Task: estimate the r²SCAN result for LiNaO4Te (P2/m).
Answer: computed band gap 2.67 eV

Task: estimate the r2SCAN+rVV10 result for Cl2CsI3 (Amm2).
Answer: lowest optical vibration at Γ 27 cm⁻¹ and highest vibration at Γ, with the longitudinal shift 265 cm⁻¹

Task: estimate the r2SCAN+D4 result for AlCdS2 (C2/m).
Answer: density 3.45 g/cm³

Q: What does r2SCAN+U (U by linear response) give for Fe3S4Se2 (P21/c) (element: Fe)?
A: The band gap by r2SCAN+U, with its own U and no V is 1.56 eV.

Task: estimate the r2SCAN+rVV10 result for D022-TiGa3 (I4/mmm).
Answer: density 6.98 g/cm³, energy above competing phases -42 meV/atom, cohesive energy 3.92 eV/atom and states at Fermi level 0.32 per eV per atom

Task: estimate the r²SCAN result for Ge4Pd3Th2 (Amm2).
Answer: density 10.12 g/cm³, energy above competing phases 14 meV/atom, cohesive energy 5.21 eV/atom and states at Fermi level 0.42 per eV per atom

Task: estimate the Boltzmann equation in r2SCAN result for PtSSi (R3) (temperature: 300).
Answer: mean lattice thermal conductivity in r2SCAN at 300 K 34.5 W/(m K), lattice thermal conductivity in its worst direction at 300 K by the Boltzmann equation in r2SCAN 33.44 W/(m K), ratio of the best direction's lattice thermal conductivity to the worst's at 300 K by the Boltzmann equation in r2SCAN 1.10, mean width of the phonons, as a share of their frequency, at 300 K by the Boltzmann equation in r2SCAN 0.2 % and share of the lattice thermal conductivity that is tunnelling between modes at 300 K by the Boltzmann equation in r2SCAN 0.0 %

Q: What does PBEsol, on the structure from HSE06 give for Cs2O2 (Immm)?
A: The electronic permittivity in PBEsol is 3.21.

Task: estimate the r²SCAN result for BiPd2Sb (P-6m2).
Answer: density 10.42 g/cm³, energy above competing phases 12 meV/atom, cohesive energy 3.61 eV/atom and states at Fermi level 0.44 per eV per atom

Q: What does a calculation of effective masses (r2SCAN on HSE06's structure, without spin-orbit coupling) give for AgCuGa2Se4 (I-4)?
A: The hole mass in the lightest direction is 0.48 mₑ, the hole mass in the heaviest direction is 0.97 mₑ, the holes' distance to the next band at their edge is 0.17 eV, the electrons' least distance to the next band, among the states near their edge is 1.84 eV, the holes' least distance to the next band, among the states near their edge is 0.09 eV and the distance from the electrons' edge to the other spin's is 0.00 eV.

Task: estimate the r2SCAN+rVV10 result for CsK4LiSb2 (P63/mmc).
Answer: computed Kane energy of the transition across the least direct gap 0.00 eV

Q: What does r2SCAN+D3 give for As2NbS2 (R3m)?
A: The volume is 20.4 Å³/atom.

Task: estimate the vdW-DF-cx result for AsK3 (P63/mmc).
Answer: formation energy -0.36 eV/atom
When it is measured, the formation enthalpy is -190 kJ/mol (298 K, thermochemical tables).

Q: What does GGA-PBEsol give for CaAu (Pm-3m)?
A: The magnetic moment is 0.00 μB/atom.

Task: estimate the r²SCAN result for Ba4O16Si3Ti3 (Cm).
Answer: density 4.36 g/cm³, energy above competing phases 24 meV/atom and cohesive energy 6.43 eV/atom

Q: What does r2SCAN+D4 give for Cl6LiNb (R-3)?
A: The formation energy is -1.68 eV/atom.